Compound, Space group, Case, experiment, Method, Remark, Result
NiPt3O8, P-3m1, -, -, TASK, doubtful, electron effective mass 2.32 m_e
InGa6Sb5As2, R3m, -3% (0001) biaxial strain, -, SevenNet-0 (machine-learned potential), -, V/N 28.0 Å^3/atom
WMo2O8, P-3m1, "+3% equibiaxial strain in (001), other strain components zero", -, rev-vdW-DF2, -, DOS within ~0.4 eV of E_F 0.318 states/eV per atom; average in-plane stress (σ_xx + σ_yy)/2 (tensile > 0) 5.287 GPa
Cd2Al2Se3Te2, P-3m1, fixed Mg2Al2Se3Te2 cell, -, rev-vdW-DF2, -, theoretical min. direct gap 0.904 eV
Rb2TlCl5, I4mm, fixed Cs2TlCl5 cell, -, B3PW91, -, strong-absorption onset (α = 10 μm⁻¹) 4.392 eV; optical reflectivity at a wavelength of 589 nm 6.157 %; RI at 589 nm 1.660; extinction coefficient k at 589 nm 0.000; RI at 193 nm 2.168; extinction coefficient k at 193 nm 0.643
cadmium zirconate (CdZrO3), R-3, at 6 GPa, -, DFT-LDA, -, V/N 12.2 Å^3/atom
Cu6Sn2BiSb, P-6m2, -, -, OFR2, doubtful, extinction coefficient k at 589 nm 4.479
cubic calcium metasilicate perovskite, Pm-3m, uniaxial strain ε = -4.5% along [001], unstrained CaSiO3 (P-1): volume 12.18 Å³/atom (diffraction), HSE06 hybrid DFT, -, V/N 9.0 Å^3/atom
silicon disulfide (SiS2), I-42d, at 6 GPa, -, r2SCAN meta-GGA, -, m_h* (harmonic average over directions) 1.004 m_e
Ag2Zn5Al, I4/mmm, initial space group I4/mmm, -, WC, doubtful: it includes the strain energy of another functional's geometry, formation energy per atom -0.04 eV atom⁻¹
RbKBa2P2, P-4m2, -, -, DFT (PBEsol), -, bulk modulus K 25 GPa
BaCu2Se2, Pnma, +2.4% (001) biaxial strain, "unstrained BaCu2Se2 (Pnma): band gap 1.8 eV (powder, 295 K, diffuse reflectance)", M06-HF, -, theoretical min. direct gap 6.925 eV
Pt3TeSe5, R3, -, -, r2SCAN-L, -, DOS within ~0.2 eV of E_F 0.222 states/eV per atom
C6H9N5Pd, P-1, -, -, r2SCAN+rVV10, -, electron effective mass 5.21 m_e
In3AlO6, Cmc21, -, -, HSE06 hybrid DFT, doubtful: the result may have an error that comes from the set-up or the analysis, avg. NN distance at the In site (7 neighbors) 2.324 Å
SrCo3O4, Cmmm, -, -, DFT (PBEsol), -, V/N 12.6 Å^3/atom
TaPtSSe3, P3m1, -, -, rVV10, -, bulk modulus K 43 GPa
Ag8Ga, I4/mmm, -, -, DFT (PBEsol), -, V/N 16.5 Å^3/atom
NbW3S3Se5, P3m1, -, -, r2SCAN+rVV10, -, DOS within ~0.4 eV of E_F 0.243 states/eV per atom
IrCu5, P4/mmm, -, -, DFT-LDA, -, formation energy per atom 0.09 eV atom⁻¹
Ba3Sc4O9, R3, fixed Sr3Sc4O9 cell, -, r2SCAN meta-GGA, -, theoretical min. direct gap 4.284 eV
Nb3Ni4, I4/mmm, -, -, SOGGA, -, DOS within ~0.2 eV of E_F 0.690 states/eV per atom
PbHgSi2P4, I-4, -, -, DFT-LDA, -, DOS within ~0.2 eV of E_F 0.192 states/eV per atom
Fe7Cu, Fm-3m, -, -, r2SCAN meta-GGA, -, spin polarization around the Fermi energy -68.56 %; highest spin moment of any atom 2.872 μ_B
KMoOsO6, P312, -, -, PET-OMat-S (machine-learned potential), -, C44 12.08 GPa; Poisson's ratio from the Hill-averaged bulk and shear moduli 0.302; longitudinal sound speed in the polycrystalline material 4.018 km/s; v_t (polycrystal) 2.140 km/s; Debye characteristic temperature from elastic data 281.9 K
K2PuCl6, C2/m, -, -, DFT (PBEsol), -, net spin moment 0.44 μB/atom
LuNiGa5, P4/mmm, -, -, HSE06 hybrid DFT, -, V/N 16.9 Å^3/atom
RbNbBr3, P63/mmc, -, -, r2SCAN meta-GGA, -, density 4.601 g/cm³; mean nearest-neighbour (NN) spacing 2.876 Å; cell parameter a 8.090 Å; c lattice constant 5.324 Å; avg. NN distance at the Nb site (6 neighbors) 2.713 Å
NbMoC2, P-6m2, -, -, HSE06 hybrid DFT, -, bulk modulus K 338 GPa
Hf2VPt, P4/mmm, -, -, r2SCAN meta-GGA, "doubtful: differences from other cells or methods may come from unequal k-meshes, smearings or other settings", C44 74.69 GPa
V5CuFe4, P4/mmm, -, -, r2SCAN meta-GGA, doubtful: it relaxed to a cell whose proportions differ from the given one's by over 8%, formation energy per atom 0.00 eV atom⁻¹
lithium aluminate (LiAlO2), P63/mmc, at 8 GPa, "LiAlO2 (phase not stated) at ambient pressure: refractive index 1.6223 (at 589 nm, middle principal value)", HSE06+BSE, -, lowest direct exciton binding energy 0.632 eV; E_opt (first bright exciton) 5.368 eV; index of refraction at 589 nm (excitons included) 1.768